Calculated properties

Crystal & Space group & System & Theory & Remark & Calculated band gap [eV] & expt. \\
\hline
SnTi$_2$HfO$_8$ & Imm2 & - & HSE06 hybrid DFT & - & 3.43 & - \\
NaCl-type YAs(001) & - & 14.6 Å slab & r2SCAN meta-GGA & - & 0.00 & - \\
AlN & F-43m & - & HSE06 hybrid DFT & - & 4.58 & band gap 5.34 eV (zincblende) \\
Cd2SSe & R3m & (11-20) surface, 8.4 Å film & rev-vdW-DF2 & - & 1.50 & - \\
InAlSc$_4$N$_6$ & C2/m & - & DFT (PBEsol) & - & 0.87 & - \\
ordered Sc$_{0.5}$In$_{0.5}$N(110) & P4/mmm & 6.8 Å slab & r2SCAN meta-GGA & doubtful: the gap is so narrow that the bands may be crossed or inverted & 0.13 & - \\
TiSiN$_2$O & Cc & - & rSCAN & - & 2.84 & - \\
ordered Ba$_{0.5}$Ca$_{0.5}$F$_2$(11$\bar{2}$0) & R$\bar{3}$m & 8.3 Å slab & PBE0@PBE & - & 8.21 & - \\
NiBr$_2$ & R$\bar{3}$m & sheet, 2 layers thick & PBE+D3(BJ) & - & 0.68 & NiBr2 (R-3m): band gap 3.4 eV (film, 1 layer, 6 K, constant-current STS) \\
MoGeSi(110) & I4mm & 6.8 Å slab & DFT-LDA & - & 0.00 & - \\
BiSbTe$_3$ & Cm & sheet, 2 layers thick & PBEsol+D3 & - & 0.49 & - \\
ordered BeTe$_{0.25}$Se$_{0.75}$ & P$\bar{4}$3m & - & GW (G₀W₀@PBE) & - & 2.95 & - \\
BiSbSe3 & Cm & sheet, 1 layer & HSE06@PBE & - & 1.44 & - \\
NiPdGe$_2$(110) & Pmm2 & 7.3 Å slab & DFT-LDA & - & 0.00 & - \\
MnP & - & (001) film, thickness ~9 Å, Te replacing the outermost P atoms & DFT (PBE) & - & 0.00 & - \\
ZrHf$_2$Se$_6$ & - & sheet & DFT (PBEsol) & - & 0.37 & - \\
AlGaTlP$_3$(010) & Imm2 & 8.0 Å slab & vdW-DF-cx & - & 1.09 & - \\
Ba$_3$NaSbO$_6$ & R$\bar{3}$c & - & HSE06+D3(BJ) & - & 4.81 & - \\
ordered Al$_{0.75}$In$_{0.25}$P & P$\bar{4}$3m & - & r2SCAN+rVV10 & - & 2.03 & - \\
ordered W$_{0.5}$Mo$_{0.5}$Si$_2$(100) & C2/m & 15.6 Å slab & optB88-vdW & - & 0.00 & - \\
ordered Sc$_2$Se$_{0.5}$Te$_{2.5}$ & - & sheet & HSEsol & - & 0.95 & - \\
scheelite WCaO$_4$(001) & - & 5.8 Å slab & HSE06@PBE & - & 6.09 & - \\
ordered Al$_{0.5}$In$_{0.5}$N & P2/m & - & DFT (PBEsol) & - & 1.65 & Al0.5In0.5N (alloy, wurtzite, P63mc): optical gap 2.56 eV (film, sputtered on sapphire, degenerate n-type 10^20-10^21 cm-3, Burstein-Moss shifted) \\
alpha-Ga2O3 & R-3c & - & DFT-LDA & - & 2.60 & band gap 5.1 eV (α, corundum) \\
In & Cmcm & - & DFT (PBEsol) & - & 0.00 & In (phase not stated): band gap 0 eV (a metal, no gap) \\
L12 SnPd$_3$ & - & - & SCAN & - & 0.00 & - \\
LuCsS$_2$ & R$\bar{3}$m & - & DFT (PBEsol) & - & 1.88 & - \\
AlScCTe & R3m & - & HSE03 & - & 1.17 & - \\
ordered Ta$_{0.5}$Nb$_{0.5}$P & Imm2 & - & HSE03 & doubtful: the step to a band edge, which was taken from another method's bands, may not hold here & 0.00 & - \\
γ-Ge$_3$N$_4$ & Fd$\bar{3}$m & - & rSCAN & - & 2.32 & - \\
PtSn$_2$SSe$_5$ & Cm & sheet, 2 layers thick & DFT-LDA & - & 1.20 & - \\
Mg3ZnO4 & P3m1 & (11-20) surface, 6.4 Å film & DFT-LDA & - & 2.37 & - \\